{"formula": "B2 InRh", "xc": "PET-OMat-S (machine-learned potential)", "remark": "without LO-TO splitting", "highest zone-center phonon frequency [cm⁻¹]": 164}
{"formula": "Ga3AlN2P2", "sg": "P3m1, #156", "case": "-1% (11-20) biaxial strain", "xc": "PBEsol", "volume [Å³ per atom]": 15.3}
{"formula": "Fe4Co3Pt", "sg": "Cmmm, #65", "case": "-1% uniaxial strain parallel to [010]", "xc": "EAM (force field)", "energy relative to the unstrained cell [meV/atom]": 0.354, "uniaxial stress, positive in tension [GPa]": -0.990}
{"formula": "rock-salt indium mononitride", "case": "+0.75% uniaxial strain parallel to [001]", "xc": "PBEsol", "density of states within about 0.2 eV of the Fermi level [states/eV per atom]": 0.024, "energy relative to the unstrained cell [meV/atom]": 0.413, "uniaxial stress, positive in tension [GPa]": 1.514}
{"formula": "BaAg2TiSe4", "sg": "I222, #23", "case": "-2% (010) biaxial strain", "xc": "PBE", "theoretical band gap [eV]": 0.30}
{"formula": "aluminium triiodide", "case": "2D sheet, strained +2% along both in-plane axes", "xc": "PBE", "theoretical band gap [eV]": 2.49}
{"formula": "Ti3CoPd2Ge3", "sg": "Amm2, #38", "case": "sheared by +2.25% between the [010] and [001] axes", "xc": "PBE", "mean distance to the nearest neighbour [Å]": 2.494, "shortest distance from Ti to its first shell of neighbours [Å]": 2.630, "longest distance from Ti to its first shell of neighbours [Å]": 3.097}
{"formula": "lead ferrotantalate", "sg": "P4/mmm, #123", "xc": "RPBE", "theoretical band gap [eV]": 0.00}
{"formula": "InAlGa2S6", "sg": "Cm, #8", "case": "+0.75% uniaxial strain parallel to [010]", "xc": "PBEsol", "mean electron effective mass [electron masses]": 0.17}
{"formula": "K2PdC2", "sg": "P-3m1, #164", "case": "-0.75% (10-10) biaxial strain", "xc": "PBEsol", "lattice constant c [Å]": 5.185, "density [g/cm³]": 2.978, "mean distance to the nearest neighbour [Å]": 2.088, "shortest distance from C to its first shell of neighbours [Å]": 1.269, "longest distance from C to its first shell of neighbours [Å]": 1.269, "strain normal to the (10-10) plane [%]": 0.671, "lab value": "unstrained K2PdC2 (P-3m1): c = 5.294 Å (4 K, neutron powder diffraction)"}
{"formula": "Sr2TiMnO6", "sg": "P4/mmm, #123", "xc": "r2SCAN", "remark": "not the ground state; doubtful", "density of states within about 0.2 eV of the Fermi level [states/eV per atom]": 0.067, "spin polarisation near the Fermi level [%]": -26.85}
{"formula": "HgV2P4O14", "sg": "P-1, #2", "xc": "PBEsol+U", "largest spin moment on one atom [μB]": 1.835}
{"formula": "Re3Mn3In2C2", "sg": "P4mm, #99", "xc": "PBEsol", "remark": "not the ground state", "density of states within about 0.2 eV of the Fermi level [states/eV per atom]": 0.953, "spin polarisation near the Fermi level [%]": 2.55, "largest spin moment on one atom [μB]": 1.962}
{"formula": "Zn2SSe", "sg": "P3m1, #156", "case": "+1% (0001) biaxial strain", "xc": "PBEsol", "strain normal to the (0001) plane [%]": -0.611}
{"formula": "TaNbC2", "sg": "P-6, #174", "case": "-2.4% (0001) biaxial strain", "xc": "PBEsol", "density of states within about 0.4 eV of the Fermi level [states/eV per atom]": 0.488, "energy relative to the unstrained cell [meV/atom]": 18.28, "mean in-plane stress, positive in tension [GPa]": -10.83}
{"formula": "SrCaZr2O6", "sg": "P4/mmm", "xc": "PBEsol", "mean electron effective mass [electron masses]": 0.49}